HfZrRe2Tc2 (#160); r²SCAN; volume 17.0 Å^3/atom
TlCaZrF7 (#63); G0W0 from r2SCAN; theoretical minimum direct gap minus fundamental gap from G0W0, excluding exciton binding 0.08 eV
Li2SrGeO4 (#7); HSE06; theoretical minimum direct band gap 5.36 eV; mass density 3.57 g/cm³; decomposition energy ΔEd (compound minus competing phases) 63 meV/atom
HfO2 (#84); r²SCAN; mass density 5.94 g/cm³; decomposition energy ΔEd (compound minus competing phases) 200 meV/atom; E_coh 7.62 eV atom⁻¹; vs expt.: HfO2 (monoclinic, P21/c): cohesive energy = 7.81 eV per atom (atomization enthalpy at 298 K, thermochemical cycle); HfO2 (phase not stated): density = 10.108 g/cm³ (X-ray diffraction)
CuAlGeS4 (#74); r2SCANh; r2SCANh band gap 0.98 eV
Co6Fe3S8 (R-3m); PBE; ΔHf -0.45 eV atom⁻¹
ScZrMnNi3 (R3m); r²SCAN; volume 14.2 Å^3/atom
Ca2BiInO6 (#148); r2SCANh; theoretical band-gap energy 2.47 eV
(H3O)K3(HSO4)4 (P1); G0W0 with the Bethe-Salpeter equation (from r2SCAN); theoretical Eg^opt (G0W0+BSE) 8.36 eV; lowest direct exciton energy (G0W0+BSE) 8.40 eV; theoretical Eb of the optical-gap exciton 1.41 eV
MnCN2 (Pnma); r2SCAN+rVV10; maximum local moment m_max 4.17 μB; magnetization 0.00 T; lowest energy among non-FM spin configurations, referenced to FM -67 meV per magnetic atom
LiLa(CN2)2 (I4/mcm); PBEsol, harmonic; minimum PBEsol ω_opt at Γ (< 0 if imaginary) 96 cm-1; PBEsol maximum zone-center phonon frequency without the nonanalytic term 2050 cm-1; lowest cell-doubling zone-boundary phonon frequency from PBEsol (imaginary frequencies given as negative) -21 cm-1; PBEsol minimum phonon frequency ω_min (negative if imaginary, otherwise set to 0) -21 cm-1; maximum phonon frequency (PBEsol) 2204 cm-1
LaYO2I2 (#51); HSE06+D3; volume 23.7 Å^3/atom
LiMnFeO4 (#31); r2SCAN+U; maximum local moment m_max 3.83 μB; magnetization 0.00 T; lowest energy among non-FM spin configurations, referenced to FM -115.2 meV per magnetic atom
Sn3Br2Cl4 (#38); r2SCAN+rVV10; volume 27.8 Å^3/atom
Zr2BeB3 (#51), spin polarization neglected; r²SCAN; mass density 5.63 g/cm³; E_coh 6.46 eV atom⁻¹; density of states at the Fermi level 0.21 per eV per atom
GaTeBr (#58); HSE06; theoretical minimum direct band gap 2.93 eV
PdPS (#15); PBE; mass density 4.55 g/cm³; decomposition energy ΔEd (compound minus competing phases) -53 meV/atom; E_coh 3.87 eV atom⁻¹; vs expt.: PdPS (PdPS type, Pbcn): density = 5.23 g/cm³ (298 K, X-ray density)
Na2Cu2Si2O7 (C2); r²SCAN; ΔHf -2.04 eV atom⁻¹
AuCu3-type YPd3; r²SCAN; volume 17.2 Å^3/atom; vs expt.: volume = 16.89 Å³/atom (diffraction)
Ag2CrF6 (#5); r2SCAN+U (remark: the magnetic order is undecided); maximum local moment m_max 2.29 μB; magnetization 0.18 T; unsigned degree of spin polarisation at EF 100 %
La2IrO6 (P21/c); r²SCAN; mass density 7.70 g/cm³; decomposition energy ΔEd (compound minus competing phases) 92 meV/atom; E_coh 5.94 eV atom⁻¹; density of states at the Fermi level 0.33 per eV per atom
Pd2ZnAl (Fm-3m); r²SCAN; net magnetic moment μ 0.00 μB per atom
CsCd2Te3 (P42/mmc); r2SCAN+rVV10; net magnetic moment μ 0.00 μB per atom
YUS2 (#166); r²SCAN; net magnetic moment μ 0.74 μB per atom
Fe3Sb (I4/mmm); r²SCAN; volume 14.0 Å^3/atom
Li3Lu3SnGe2 (#189); r²SCAN; mass density 7.53 g/cm³; decomposition energy ΔEd (compound minus competing phases) -13 meV/atom; E_coh 3.94 eV atom⁻¹; density of states at the Fermi level 0.09 per eV per atom
VMo3H4 (P63/mmc), no spin; r²SCAN; ΔHf -0.02 eV atom⁻¹
MoTcBr7 (#38); r2SCAN+rVV10; net magnetic moment μ 0.00 μB per atom
AgSbS2 (#13); r2SCAN+rVV10; theoretical band-gap energy 0.59 eV; vs expt.: AgSbS2 (phase not stated): band gap = 1.72 eV
SbAsTe3 (#144); r2SCAN+rVV10; mass density 5.93 g/cm³; decomposition energy ΔEd (compound minus competing phases) 66 meV/atom; E_coh 2.68 eV atom⁻¹
rhombohedral BaBiO3; HSE06; theoretical minimum direct band gap 1.83 eV
CaNiAl4 (#63); r²SCAN; volume 17.4 Å^3/atom